Compound  Space group  Case  measured  Theory  Remark  Result
NaCl  -  -  volume = 21.99 Å³/atom (293 K, diffraction)  r2SCAN  -  volume 21.9 Å³ per atom
monoclinic Ge₂SSe  P2₁/m  +3.6% biaxial strain in the (001) plane, other dimensions held  -  LDA  -  hole mass (harmonic mean over directions) 0.516 m_e; energy relative to the unstrained cell 18.10 meV/atom; mean in-plane stress, positive in tension 3.540 GPa
MoP  P-6m2  -3% uniaxial strain along [11-20]  -  PBEsol  -  lowest optical phonon at the zone centre (negative if imaginary) 413.8 cm⁻¹
orthorhombic Ta₂O₅  Cmmm  -0.5% biaxial strain in the (010) plane  unstrained Ta2O5 (Pmmm): volume = 12.73 Å³/atom (diffraction)  PET-MAD-S 1.6 (machine-learned potential)  -  volume 13.7 Å³ per atom
hexagonal Li₈SiO₆  P6₃cm  -  volume = 9.03 Å³/atom (diffraction)  MACE-MPA-0 (machine-learned potential)  -  volume 9.4 Å³ per atom
cubic RbCdF₃  Pm3̄m  -  -  PBEsol  -  volume 17.3 Å³ per atom
orthorhombic TiWO₅  Pmc2₁  +2.25% shear strain between [001] and [010]  -  TPSS  doubtful: the cell may not be fully relaxed  hole mass (harmonic mean over directions) 1.776 m_e
rhombohedral Al₂PSb  R3m  -2% uniaxial strain along [0001]  -  PET-MAD-S 1.6+D3(BJ) (machine-learned potential)  -  volume 24.2 Å³ per atom
TlInS₂-III  -  -  -  SevenNet-0 (machine-learned potential)  -  shear modulus (Hill average) 16.66 GPa; Young's modulus (Hill average) 44.13 GPa; elastic constant C11 65.59 GPa; elastic constant C12 31.61 GPa; elastic constant C13 27.55 GPa; elastic constant C33 72.77 GPa
Zr2SSe3  P3m1  -  -  GFN1-xTB (tight binding)  doubtful: it relaxed to a cell whose proportions differ from the given one's by over 8%  volume 23.1 Å³ per atom
stannite Cu₂ZnSnS₄  -  -  Cu2ZnSnS4 (I-4): volume = 20.02 Å³/atom (293 K, diffraction)  PBE  -  volume 20.4 Å³ per atom
tetragonal ZrSiGe₂  P4̄m2  -  -  PBEsol  -  density of states within about 0.4 eV of the Fermi level 0.591 states/eV per atom
BaTi2O5  C2/m  -3% biaxial strain in the (001) plane  -  r2SCAN  -  calculated smallest direct gap 2.744 eV
rhombohedral Sc₂FeAl₃  R3̄m  -  -  PET-OMat-S (machine-learned potential)  -  formation energy -0.46 eV per atom
Ge2Zn2SeTe3  P4/mmm  -  -  PBE  -  formation energy -0.15 eV per atom
CaZnO2  I41/amd  -  -  MACE-MPA-0 (machine-learned potential)  -  lowest optical phonon at the zone centre (negative if imaginary) -125.7 cm⁻¹
Hf2WVO8  C2/m  -1% biaxial strain in the (001) plane  -  PBE  -  lattice constant a 9.509 Å; lattice constant b 6.206 Å; lattice constant c 4.861 Å; density 8.333 g/cm³; mean distance to the nearest neighbour 2.000 Å; shortest distance from W to its first shell of neighbours 1.952 Å
trigonal HfZrMo₄N₆  P312  -1% biaxial strain in the (0001) plane  -  PET-OMAD-S (machine-learned potential)  -  energy relative to the unstrained cell 3.597 meV/atom; mean in-plane stress, positive in tension -5.648 GPa
tetragonal Cu₂PtNiAl₄  P4/mmm  -  -  PBEsol  -  formation energy -0.52 eV per atom
monoclinic Sr₄CuCoN₄  C2/m  -0.5% biaxial strain in the (001) plane  -  PET-MAD-S 1.6 (machine-learned potential)  -  energy relative to the unstrained cell 0.394 meV/atom; mean in-plane stress, positive in tension -0.677 GPa
monoclinic TiSi₂O₆  C2  -1.6% biaxial strain in the (001) plane  -  PBEsol  -  calculated smallest direct gap 4.421 eV
face-centered cubic Tl  -  +3% shear strain between [001] and [110]  -  MACE-MPA-0 (machine-learned potential)  -  energy relative to the unstrained cell 0.688 meV/atom; shear stress 0.235 GPa
orthorhombic Ba₂ScTaO₆  Pmm2  -3% biaxial strain in the (010) plane  -  PBEsol  doubtful  mean electron effective mass 0.40 electron masses
trigonal AlBN₂  P3m1  at 16 GPa  -  PBEsol  -  mean electron effective mass 0.48 electron masses